[PBE] perovskite KCoF3: calculated E_g^dir = 0.71 eV
[r2SCAN+rVV10] ZnAl2O4 spinel (remark: without LO-TO splitting): highest Γ-point phonon frequency = 786 cm^-1; vs experiment: highest zone-centre phonon 758 cm⁻¹ (single crystal, Raman)
[PBE] alpha-MnMoO4: spin moment of manganese = 3.98 Bohr magnetons
[BLYP] C15 ZrCr2: C33 = 219 GPa, C44 = 45.4 GPa, C66 = 45.4 GPa
[PET-MAD (a learned potential that was trained on r2SCAN), at its own relaxed structure and not DFT's] α-SnS: ΔH_f = -0.48 eV/atom; vs experiment: formation enthalpy -100 kJ/mol (298 K)
[PBEsol] gamma-Ag2WO4 (space group Fd-3m): unit cell dimension a = 9.269 angstrom; vs experiment: a = 9.335 Å (powder X-ray diffraction)
[BLYP] tetragonal BiOBr (remark: it relaxed far from the starting structure; the highest polar mode's): long-wavelength transverse optical (TO) phonon frequency = 464 cm^-1
[B3LYP] zircon-type HoPO4: mean atomic volume = 12.1 Å3/atom; vs experiment: volume 11.86 Å³/atom (diffraction)
[r2SCAN0] Zr2Ag (space group I4/mmm): mean atomic volume = 21.3 Å3/atom; vs experiment: volume 21.08 Å³/atom (diffraction)
[r²SCAN] Na2In2GeS6 (space group Cc): mean atomic volume = 25.7 Å3/atom; vs experiment: volume 25.07 Å³/atom (293 K, diffraction)
[r2SCAN+rVV10] beta-BeI2: cohesive energy per atom = 2.91 eV/atom; vs experiment: BeI2 (phase not stated): cohesive energy 179.9 kcal/mol
[PBE+D3] WCl4 (space group C2/m): ΔH_f = -0.96 eV/atom; vs experiment: formation enthalpy -443.1 kJ/mol (298 K)
[G₀W₀@HSE06] inverse spinel NiFe2O4 (space group Imma), structure optimized with r2SCAN+U: calculated E_g^dir = 3.45 eV
[PBE] PbSiO3 (space group P2/c): unit cell dimension a = 11.415 angstrom, lattice parameter b = 7.184 angstrom, lattice parameter c = 13.239 angstrom, β = 119.53 °; vs experiment: a = 11.195, b = 7.037 Å (single crystal, single-crystal X-ray diffraction, on the paper's own axes)
[r2SCANh] Sc5Sn3 (space group P6_3/mcm): unit cell dimension a = 8.407 angstrom, lattice parameter c = 6.093 angstrom; vs experiment: a = 8.35, c = 6.055 Å (diffraction)
[PBE+D3] β-Ag2MoO4 (remark: D3 may have made this false): highest Γ phonon frequency (with NAC) = 839 cm^-1
[PBE] cubic HgF2: ΔH_f = -1.39 eV/atom; vs experiment: formation enthalpy -1.4599 eV/atom (298 K)
[LDA] α-Ce3Al: unit cell dimension a = 6.495 angstrom, lattice parameter c = 5.177 angstrom; vs experiment: a = 7.04, c = 5.45 Å (hexagonal)
[vdW-DF-cx] ε-Cu3Sn (space group Cmcm): unit cell dimension a = 5.487 angstrom, lattice parameter b = 47.863 angstrom, lattice parameter c = 4.266 angstrom; vs experiment: a = 5.52, b = 47.79, c = 4.333 Å (293 K, diffraction, on the paper's own axes)
[LDA] lawsonite (CaAl2Si2O7(OH)2·H2O) (space group Cmcm): unit cell dimension a = 5.745 angstrom, lattice parameter b = 8.727 angstrom, lattice parameter c = 12.985 angstrom; vs experiment: a = 5.847, b = 8.79, c = 13.128 Å (295 K, diffraction, on the paper's own axes)
[r²SCAN] monteponite (CdO): unit cell dimension a = 4.706 angstrom; vs experiment: a = 4.7 Å
[revPBE+D3] ReO3-type ScF3: mean atomic volume = 16.8 Å3/atom; vs experiment: volume 16.15 Å³/atom (300 K, diffraction)
[optB86b-vdW] forsterite (Mg2SiO4) (space group Pnma): shear modulus (isotropic average) = 78.8 GPa, polycrystalline elastic modulus E = 195 GPa, Poisson's ratio (polycrystalline average) = 0.238, C11 = 194 GPa, C12 = 69.5 GPa, C13 = 65.5 GPa; vs experiment: shear modulus 81.6 GPa (forsterite), Young's modulus 201 GPa (orthorhombic, polycrystal, 293 K), Poisson's ratio 0.247 (forsterite, polycrystal, 298 K, nonporous synthetic aggregate)
[SCAN] smithsonite (ZnCO3) (space group R-3c): ΔH_f = -1.59 eV/atom; vs experiment: formation enthalpy -812.78 kJ/mol, or -1.6848 eV/atom (smithsonite, 298 K)